{"formula": "cubic PdTe2 (palladium ditelluride)", "sg": "Pa-3", "case": "(001) surface, t_film = 13.3 Å", "xc": "LDA", "work function [eV]": 4.85}
{"formula": "eta2-AlCu", "sg": "C2/m", "case": "(100) surface, t_film = 10.8 Å", "xc": "MACE-MPA-0 (machine-learned potential)", "surface energy [J/m²]": 1.42}
{"formula": "rhombohedral SnO2 (tin(IV) oxide)", "sg": "R32", "xc": "WC", "calculated band gap [eV]": 2.16, "lab value": "SnO2 (P42/mnm): optical gap = 3.63 eV (powder, diffuse reflectance)"}
{"formula": "monoclinic SnPtS2TeSe", "sg": "Pm", "xc": "LDA", "density of states within about 0.4 eV of the Fermi level [states/eV per atom]": 0.265}
{"formula": "tetragonal Al3Sn", "sg": "I4/mmm", "case": "neutral vacant Al site (Va_Al) (site 1 of 2), 32 atoms per supercell", "xc": "GGA-PBE", "density of states within about 0.4 eV of the Fermi level [states/eV per atom]": 0.467}
{"formula": "α-sodium aluminum dioxide", "xc": "HSEsol", "calculated widest gap near the Fermi level [eV]": 6.683, "calculated gap between filled and empty levels [eV]": 6.683}
{"formula": "InAs (indium monoarsenide)", "case": "(110) surface slab, ~9 Å thick, outermost As replaced by Sb", "xc": "HSE03", "ionization potential [eV]": 4.72}
{"formula": "monoclinic ordered Cd0.6Hg0.2Zn0.2Te", "sg": "Cm", "xc": "PBE0@PBE", "calculated band gap [eV]": 1.86}
{"formula": "Zn2BiSbN4", "sg": "I-4m2", "xc": "MACE-MPA-0 (machine-learned potential)", "remark": "doubtful: it relaxed to a cell whose proportions differ from the given one's by over 8%", "highest zone-centre vibration of the computed cell [cm⁻¹]": 430.5}
{"formula": "cubic perovskite barium metastannate", "case": "substitutional Sb on the Sn site (Sb_Sn), site fraction 1/8", "xc": "r²SCAN", "remark": "doubtful: it includes the strain energy of another functional's geometry", "substitution energy [eV]": 1.28}
{"formula": "tetragonal In (indium metal)", "sg": "I4/mmm", "case": "(001) surface, t_film = 18.0 Å", "xc": "GGA-PBE", "calculated band gap [eV]": 0.00, "lab value": "bulk In (I4/mmm): band gap = 0 eV (a metal, no gap)"}
{"formula": "tetragonal LaCuOSe (lanthanum copper oxyselenide)", "sg": "P4/nmm", "case": "(100) surface, t_film = 4.0 Å", "xc": "PBE+U+D3", "electron affinity [eV]": 2.60}